Computed values

[HSE06+D3] K2BaBi2 (space group R-3m): volume = 36.8 Å³ per atom
[r²SCAN+rVV10] Br4 Cd1 Na2 (space group Cmmm, #65): volume = 28.2 Å³ per atom
[SCAN] Os4 Sc3 Sn1 (space group Im-3m, #229): volume = 16.2 Å³ per atom
[HSE06+D3] K2 O3 Zr1 (space group P6_3/mcm, #193): volume = 14.7 Å³ per atom [measured: K2 O3 Zr1 (Pnma): volume 18.20 Å³/atom (diffraction)]
[DFT (r2SCAN)] La3 N4 Ru1 S1 (space group Pnma, #62): volume = 17.3 Å³ per atom
[DFT (PBEsol)] B1 Sc2 Se1 (space group P6_3/mmc, #194): volume = 17.0 Å³ per atom
[B3LYP] Ca1 Ge3 Se4 (space group R3m, #160): volume = 28.1 Å³ per atom
[DFT (r2SCAN)] B4 Mn3 Tc1 (space group Cmc2_1, #36): volume = 8.9 Å³ per atom
[DFT (r2SCAN)] Mo1 Nb1 Zr7 (space group R3, #146): volume = 21.8 Å³ per atom
[r²SCAN+rVV10] Mg1 Na2 S4 Sn1 (space group P2/m, #10): volume = 20.0 Å³ per atom
[hybrid DFT (HSE06)] Al2 Nb2 O7 (space group C2/m, #12): volume = 11.3 Å³ per atom
[DFT (r2SCAN)] Ge4 Li3 Mo12 S42 Sc7 (space group P1, #1): volume = 21.0 Å³ per atom
[r²SCANh] chalcopyrite ZnSiAs2 (space group I-42d, #122): volume = 21.4 Å³ per atom
[DFT (r2SCAN)] Be1 Ga4 S7 (space group C2, #5): volume = 20.3 Å³ per atom
[r²SCAN+rVV10] As1 B3 Se2 (space group P-3m1, #164): volume = 15.4 Å³ per atom
[r²SCAN+U] Cs2CuVO5 (space group P21/m): volume = 20.2 Å³ per atom
[DFT (r2SCAN)] Cr1 Mg1 Te2 (space group P-3m1, #164): volume = 25.0 Å³ per atom
[DFT (r2SCAN)] AgAu3O6 (space group P1): volume = 13.1 Å³ per atom
[r²SCAN+rVV10] MgGa2As2Te2S2 (space group P-3m1): volume = 25.1 Å³ per atom
[r²SCAN+rVV10] Ba3 La1 N8 Ti2 Zr2 (space group Pm, #6): volume = 16.4 Å³ per atom
[hybrid DFT (HSE06)] ZnAs2 (space group I4122): volume = 21.6 Å³ per atom [measured: ZnAs2 (P21/c): volume 23.29 Å³/atom (diffraction)]
[r²SCAN+rVV10] rhombohedral GeSe: volume = 22.9 Å³ per atom [measured: GeSe (Pnma): volume 22.57 Å³/atom (diffraction)]
[r²SCAN+rVV10] Cd1 Mg3 S4 (space group R-3m, #166): volume = 18.1 Å³ per atom
[r²SCAN+rVV10] Ga5 Te8 Tl1 (space group P2, #3): volume = 32.8 Å³ per atom
[r²SCAN+U] H2 Mo1 O4 W1 (space group P-1, #2): volume = 10.6 Å³ per atom
[DFT (r2SCAN)] Cs1 O6 Sc2 Ta1 (space group R-3, #148): volume = 18.3 Å³ per atom
[DFT (r2SCAN)] W2CuGaAl4 (space group P42/mcm): volume = 14.3 Å³ per atom
[r²SCAN+rVV10] As1 Sb1 Te3 (space group C2/m, #12): volume = 31.1 Å³ per atom
[DFT (r2SCAN)] wurtzite-derived ZnTiN2: volume = 12.0 Å³ per atom
[DFT (r2SCAN)] Ga1 Nb2 Si3 (space group Amm2, #38): volume = 15.2 Å³ per atom
[DFT (r2SCAN)] Ni3 Pa2 Pr1 (space group Cmcm, #63): volume = 19.7 Å³ per atom
[DFT (r2SCAN)] Ca2 Nb1 O4 (space group Pbam, #55): volume = 12.8 Å³ per atom